Simulation summary

crystal  symmetry  observed  theory  result
In2Sc3Al3N8  Cm  -  DFT (PBE)  crystallographic density Dx 4.322 g/cm3; ⟨dNN⟩ 1.989 angstrom; unit cell dimension a 22.34 angstrom; b-axis length 3.382 angstrom; c 5.872 angstrom; lattice parameter β (conventional cell) 105.1 deg
orthorhombic Cl  Cmce  density 2.09 g/cm³ (orthorhombic), a = 6.293, b = 4.536, c = 8.162 Å (160 K, diffraction, on the paper's own axes)  PBE+D3(BJ)  crystallographic density Dx 2.034 g/cm3; ⟨dNN⟩ 2.271 angstrom; unit cell dimension a 4.371 angstrom; b-axis length 13.71 angstrom; c 3.865 angstrom; average distance from the Cl site to its 3 nearest neighbors 2.763 angstrom
trigonal Sn₄Ta₄C₅Ge₃  P3m1  -  rev-vdW-DF2  crystallographic density Dx 8.321 g/cm3; ⟨dNN⟩ 2.304 angstrom; unit cell dimension a 3.428 angstrom; mean distance between the Ta site and its first-shell neighbors 2.086 angstrom
rhombohedral Li₂ScTaIr₄  R-3m  -  DFT (PBE)  crystallographic density Dx 14.18 g/cm3; ⟨dNN⟩ 2.643 angstrom; unit cell dimension a 4.378 angstrom; mean distance between the Ir site and its first-shell neighbors 2.783 angstrom
trigonal Mg₆S₃SeTe₂  P3m1  -  DFT (PBE)  crystallographic density Dx 2.937 g/cm3; ⟨dNN⟩ 2.555 angstrom; unit cell dimension a 4.247 angstrom; c 20.86 angstrom; average distance from the Mg site to its 4 nearest neighbors 2.609 angstrom
tetragonal Au₅Cl₄Br  I4/mmm  -  DFT (PBEsol)  crystallographic density Dx 9.033 g/cm3; ⟨dNN⟩ 2.433 angstrom; unit cell dimension a 4.248 angstrom; c 24.58 angstrom; average distance from the Au site to its 6 nearest neighbors 2.823 angstrom
hexagonal CoPtCu₆  P-6m2  -  DFT (PBE)  crystallographic density Dx 10.66 g/cm3; ⟨dNN⟩ 2.566 angstrom; unit cell dimension a 5.201 angstrom; c 4.225 angstrom; average distance from the Co site to its 12 nearest neighbors 2.592 angstrom
monoclinic Sn₂Pb₂SSe₃  Pm  -  rev-vdW-DF2  crystallographic density Dx 6.925 g/cm3; ⟨dNN⟩ 2.785 angstrom; unit cell dimension a 4.397 angstrom; b-axis length 4.257 angstrom; c 11.80 angstrom; lattice parameter β (conventional cell) 90.11 deg
trigonal ReWS₃Te  P3m1  -  rev-vdW-DF2  crystallographic density Dx 8.280 g/cm3; ⟨dNN⟩ 2.465 angstrom; unit cell dimension a 3.317 angstrom; c 12.50 angstrom; average distance from the Re site to its 6 nearest neighbors 2.403 angstrom
orthorhombic In₃Ag₅O₄  Cmmm  -  DFT (PBE)  crystallographic density Dx 7.425 g/cm3; ⟨dNN⟩ 2.348 angstrom; unit cell dimension a 6.425 angstrom; b-axis length 7.763 angstrom; c 8.500 angstrom; mean distance between the Ag site and its first-shell neighbors 2.558 angstrom
tetragonal KScTi₂O₆  P4/mmm  -  DFT (r2SCAN)  crystallographic density Dx 4.069 g/cm3; ⟨dNN⟩ 2.057 angstrom; unit cell dimension a 3.844 angstrom; c 7.617 angstrom; average distance from the Ti site to its 6 nearest neighbors 1.929 angstrom
cubic InAg₃  Fm-3m  -  DFT (PBEsol)  crystallographic density Dx 10.21 g/cm3; ⟨dNN⟩ 2.850 angstrom; unit cell dimension a 6.582 angstrom; average distance from the Ag site to its 8 nearest neighbors 2.850 angstrom